Computed values

When monoclinic Mn3NiF8 (P2/m) is calculated with PBEsol, the computed Eg is 0.67 eV. When cubic perovskite TlGeI3 is calculated with PET-OMat-S (machine-learned potential), the V/N is 41.6 Å³/atom. We ran optB88-vdW on Sn5Ge3 (Cm) and found that its enthalpy of formation is 0.06 eV/atom. When YRh2Si2 (I4/mmm) (at 2 GPa) is calculated with PBEsol+SOC, the DOS within ~0.2 eV of EF is 0.444 states/eV per atom. When tetragonal ordered Sc0.8In0.2N (I4/mmm) (+1.5% (001) biaxial strain) is calculated with PBE, the unit-cell edge length a is 3.266 Å, the lattice constant c is 22.67 Å, the ρ is 5.006 g/cm3, the mean NN distance is 2.236 Å, the minimum distance from Sc to its nearest neighbors is 2.200 Å and the maximum distance from Sc to its first-shell neighbors is 2.311 Å. We ran r2SCAN on a sheet of Hf2Te3S3 (+2% biaxial strain in its plane) (remark: doubtful) and found that its ionization potential (IP) is 4.76 eV. When a freestanding sheet of MoS2 is calculated with PBE (remark: without LO-TO splitting), the ω_max(Γ) is 459 cm⁻¹. When In (distorted ccp, I4/mmm) at ambient pressure is measured, the density is 7.31 g/cm³. We ran PBE on cubic In (Im-3m) (at 1 GPa) and found that its ρ is 7.059 g/cm3, its mean NN distance is 3.274 Å and its minimum In–neighbor distance d_min is 3.274 Å. In experiments on CsCl (Pm-3m), the volume is 35.04 Å³/atom (diffraction). When α-CsCl is calculated with MACE-MPA-0 (machine-learned potential), the V/N is 37.0 Å³/atom. When orthorhombic ordered Ca0.5Sr0.5HfO3 (Amm2) is calculated with mBJ, the computed Eg is 5.34 eV. In the lab, AgAlTe2 (I-42d) shows a volume of 29.31 Å³/atom (diffraction). We ran PET-OMAD-S (machine-learned potential) on AgAlTe2 (I-42d) and found that its V/N is 30.0 Å³/atom. We ran PBE on orthorhombic WO3 (Cmcm) (strained +3% in shear between [001] and [100]) (remark: doubtful) and found that its harmonic mean of the directional hole effective masses is 1.647 m_e. Experimentally, GeS (Pnma) has a volume of 20.48 Å³/atom (diffraction). When rock-salt GeS (Fm-3m) is calculated with rev-vdW-DF2, the V/N is 19.8 Å³/atom. We ran PBE on MgAl2 (Fd-3m) (+1.5% biaxial strain in the (001) plane) and found that its DOS within ~0.2 eV of EF is 0.354 states/eV per atom, its strain-induced change in total energy is 2.205 meV atom⁻¹ and its mean in-plane normal stress in the tension-positive convention is 1.332 GPa. We ran GFN1-xTB (tight binding) on monoclinic ordered In0.125Ga0.75Al0.125N (Cm) ([100] axis strained uniaxially by -3%) and found that its strain-induced change in total energy is 5.627 meV atom⁻¹ and its uniaxial tensile stress (negative in compression) is -4.460 GPa. In the lab, unstrained LaNi2 (Fd-3m) shows a volume of 15.86 Å³/atom (diffraction). We ran PBE on C15 LaNi2 (Fd-3m) (+0.5% biaxial strain in the (110) plane) and found that its V/N is 16.8 Å³/atom. When trigonal TiMoC (P3m1) is calculated with PBEsol, the DOS within ~0.2 eV of EF is 0.633 states/eV per atom, the avg. Fermi velocity vF is 2.080 10⁵ m/s, the direction-averaged Drude plasma frequency is 2.300 eV, the ωp (basal plane) is 2.278 eV, the unscreened plasma frequency along c is 2.343 eV and the mean ρ0 × λ over crystal directions is 19.02 10⁻¹⁶ Ω m². We ran rSCAN on tetragonal InH2F (P4/mmm) (-1% (001) biaxial strain) and found that its DOS within ~0.2 eV of EF is 0.057 states/eV per atom. When hexagonal LiNbO2 (P63/mmc) (+0.5% (0001) biaxial strain) is calculated with PBE (remark: without LO-TO splitting), the ω_max(Γ) is 680 cm⁻¹. As measured, unstrained MnS (α, Fm-3m) has an ordered moment of 5 μB (for Mn, low temperature, neutron diffraction). When rhombohedral MnS (R-3m) (+3.6% (0001) biaxial strain, out-of-plane dimension fixed) is calculated with PBEsol, the harmonic mean of the directional hole effective masses is 0.268 m_e, the largest local spin magnetic moment μ_spin is 4.040 μ_B and the mean in-plane normal stress in the tension-positive convention is 6.347 GPa. When L10 CuNi ([100] axis strained uniaxially by +3%) is calculated with r2SCAN (remark: without LO-TO splitting), the ω_max(Γ) is 288 cm⁻¹. Experimentally, Ge (Fd-3m) has a highest zone-centre phonon of 300.7 cm⁻¹ (diamond, single crystal, 298 K, Raman scattering). When Ge is calculated with PET-OMAD-S (machine-learned potential) (remark: without LO-TO splitting), the ω_max(Γ) is 284 cm⁻¹. When CuAu-ordered GaP0.5As0.5 (P-4m2) (-3% (001) biaxial strain) is calculated with SevenNet-0 (machine-learned potential) (remark: without LO-TO splitting), the ω_max(Γ) is 332 cm⁻¹. We ran PBE on monoclinic Sc2In2AlGaN6 (Pm) (+1% (010) biaxial strain) and found that its V/N is 11.4 Å³/atom. We ran PET-OMat-S (machine-learned potential) on a freestanding sheet of ordered InSe0.5S0.5 (strained +2.4% along both in-plane axes) (remark: without LO-TO splitting) and found that its ω_max(Γ) is 241 cm⁻¹. When a freestanding sheet of ordered ZrAsCl0.5Br0.5 is calculated with PBEsol, the mean NN distance is 2.653 Å, the geometric thickness (center to center of the outermost atoms) is 9.456 Å, the unit-cell edge length a is 3.726 Å and the average distance from the As site to its 4 nearest neighbors is 2.873 Å. When AlGaN2 (P4/mmm) (-0.5% uniaxial strain along [110]) is calculated with PBEsol, the V/N is 8.9 Å³/atom. We ran LDA on monoclinic ordered Ge0.25Si0.75O2 (C2/m) and found that its average electron effective mass is 0.51 m_e. We ran PBEsol on tetragonal CoNi2Pd (I-4m2) and found that its DOS within ~0.2 eV of EF is 1.233 states/eV per atom, its avg. Fermi velocity vF is 2.688 10⁵ m/s, its spin polarisation of the electronic states near the Fermi level is -74.22 % and its largest local spin magnetic moment μ_spin is 1.801 μ_B. When unstrained LaNbO4 (monoclinic fergusonite, C2/c) is measured, the band gap is 4.35 eV (powder, UV-vis diffuse reflectance). When monoclinic LaNbO4 (P2/c) (using the YNbO4 cell parameters) is calculated with WC, the computed Eg is 3.48 eV. When rhombohedral Mg5Pb (R32) is calculated with PBEsol, the V/N is 23.3 Å³/atom. When monoclinic Hf2Ta3CrC6 (Cm) is calculated with MACE-MPA-0 (machine-learned potential) (remark: without LO-TO splitting), the ω_max(Γ) is 747 cm⁻¹.